Calculated properties

According to PET-MAD-S 1.6 (machine-learned potential), a neutral vacant gold site (next to 2 Au, 4 In and 2 Sb) in InAu2Sb (Pm) (32-atom supercell, referenced to the pure elements) (remark: doubtful: it relaxed to a cell whose proportions differ from the given one's by over 8%) has a formation energy of 0.40 eV. According to MACE-MPA-0 (machine-learned potential), the (010) surface of Rh2CoCu2Al5 (Amm2) (8.3 Å film) has a surface energy of 1.46 J/m2. According to PBEsol, In3Ga2P5 (Imm2) has a formation energy of -0.27 eV/atom. According to AM05, substitutional niobium on the molybdenum site in ZrMoZn4 (F-43m) (1 of 4 replaced) has a density of states within about 0.4 eV of the Fermi level of 0.749 states/eV per atom. At the r2SCAN level, Sb substituting for Te in AgInTe2 (I-42d) (1 in 16) (remark: doubtful: the moment doesn't fit the electron count, so bands are partly filled on this k-mesh) shows a calculated widest gap near the Fermi level of 0.331 eV and a calculated gap between filled and empty levels of 0.000 eV. Experimentally, undoped AgInTe2 (chalcopyrite, I-42d) has a band gap of 0.96 eV. At the r²SCAN+SOC level, W3Ru (Pm-3n) shows a density of states within about 0.4 eV of the Fermi level of 0.893 states/eV per atom. According to r2SCAN, the (101) facet of Fe8Si (I4/mmm) (6.2 Å thin film) (remark: doubtful: this method may have relaxed the cell to another structure than the given one) has a surface energy of 2.59 J/m2. At the r2SCAN level, the (100) surface of UOSe (P4/nmm) (3.8 Å film) (remark: doubtful) shows a work function of 4.54 eV. At the r²SCAN+D3(BJ) level, a neutral vacant scandium site (14-fold site) in Sc5Ge2Te2 (Cmce) (36 atoms per supercell) shows a density of states within about 0.4 eV of the Fermi level of 0.720 states/eV per atom. According to HSE06, BaLu2O4 (I4_1/amd) has a lattice constant a of 6.933 Å and a lattice constant c of 9.798 Å. According to HSE06+D3, a two-dimensional (2D) nanosheet of TiS3 (titanium trisulfide) (Cmcm) (2 monolayers) has a calculated smallest direct gap of 1.045 eV and a hole mass (harmonic mean over directions) of 0.439 m_e. As measured, bulk TiS3 (P21/m) has a band gap of 1.0 eV. At the HSE06 level, Sc6As2SeS (Pm) (remark: doubtful: it includes the strain energy of another functional's geometry) shows a formation energy of -1.40 eV/atom. At the PBEsol level, substitutional niobium on the rhenium site in SrReF6 (R-3) (1 of 4 replaced) shows a substitution energy of -4.74 eV. According to HSE06, the (10-10) facet of CdZn2S3 (P31m) (11.7 Å thin film) has an ionization potential of 6.64 eV. At the rev-vdW-DF2 level, Ge2BiSb3Te8 (Pm) shows a formation energy of -0.13 eV/atom. According to r²SCAN+D3(BJ), CsBeCl3 (C2/m) has a calculated band gap of 6.36 eV. According to rev-vdW-DF2, In3GaSb4Se4Te8 (Pm) has a density of 6.277 g/cm³, a mean distance to the nearest neighbour of 2.880 Å, a lattice constant a of 7.359 Å, a lattice constant b of 4.199 Å, a lattice constant c of 19.42 Å and a β of the conventional cell of 99.48 °. At the HSE06 level, the (11-20) facet of Zr3C2 (R-3m) (5.0 Å thin film) shows a calculated band gap of 0.00 eV. At the PET-OMat-S (machine-learned potential) level, V substituting for Nb in FeNbGe2 (P4/nmm) (1 in 8) shows a substitution energy of 0.62 eV. According to RPA@r²SCAN, Ga5BN6 (P-62m) has a formation energy of -0.28 eV/atom. According to PBEsol, the (110) facet of Sc4ZrAg (P4/mmm) (9.0 Å thin film) has a work function of 3.19 eV. At the HSE06 level, a neutral vacant tungsten site in Ti2WNi (P4/mmm) (32 atoms per supercell) shows a density of states within about 0.4 eV of the Fermi level of 0.661 states/eV per atom. According to AM05, Te substituting for Br (site 2 of 2) in KTl2Br3 (C2/m) (1 in 15) has a net spin moment of the cell of 1 μB and a largest spin moment on one atom of 0.479 μB. According to HSE06, the (100) facet of YZn2Ga2 (I4/mmm) (8.1 Å thin film) has a work function of 4.16 eV.